With HSE06@PBE, we obtain for BN in P63/mmc (started as NiAs type) a computed E_g (direct) of 6.516 eV. Experimentally, BN (hexagonal (h-BN), P63/mmc) has a smallest direct gap of 6.4 eV (film, 300 K, photocurrent spectroscopy).
Calculations on HfSiTe in P4/nmm, No. 129 (uniaxial strain ε = +1.5% along [110]) with PBE+D3(BJ) yield a computed band gap of 0.00 eV.
Calculations on Y2Ga3Al3N8 in Pm with PET-OMAD-S (machine-learned potential) yield a min. optical phonon freq. at Γ (imag. as negative) of 93.86 cm^-1.
Calculations on Mn3Co6Ga2Si in I4/mmm (+1% biaxial strain in the (001) plane) with MACE-MPA-0 (machine-learned potential) yield a mean atomic volume of 11.7 Å^3/atom.
Calculations on CaBe2As2 in P-3m1 with PET-OMAD-S+D3(BJ) (machine-learned potential) (remark: without LO-TO splitting) yield a maximum zone-center phonon frequency (no LO-TO splitting) of 485 cm^-1.
Calculations on HfNi2Si2 in I4/mmm with PW91 yield a DOS near E_F (about ±0.2 eV) of 0.523 states/eV per atom.
Calculations on wurtzite SiGe (uniaxial strain ε = -4.5% along [11-20]) with PET-OMAD-S (machine-learned potential) yield a min. optical phonon freq. at Γ (imag. as negative) of 66.49 cm^-1.
Calculations on GeSi5C6 in P31m, No. 157 with PBE+D3(BJ) yield an E_f of -0.20 eV atom⁻¹.
With mBJ, we obtain for layered α-LiAlO2 a reciprocal of the direction-averaged inverse hole effective mass of 2.121 m₀.
Calculations on TaNbP2 in P3m1, No. 156 with LDA (VWN) yield a computed band gap of 0.00 eV.
Calculations on Ba3FeN3 in P63/m, No. 176 (biaxially strained by -4.5% in the (0001) plane) with DFT-LDA yield a DOS near E_F (about ±0.4 eV) of 0.458 states/eV per atom and a largest local magnetic moment (spin contribution) of 1.212 Bohr magnetons.
With PBE+D3, we obtain for Ag4ClI3 in P3m1, No. 156 a reciprocal of the direction-averaged inverse hole effective mass of 0.683 m₀.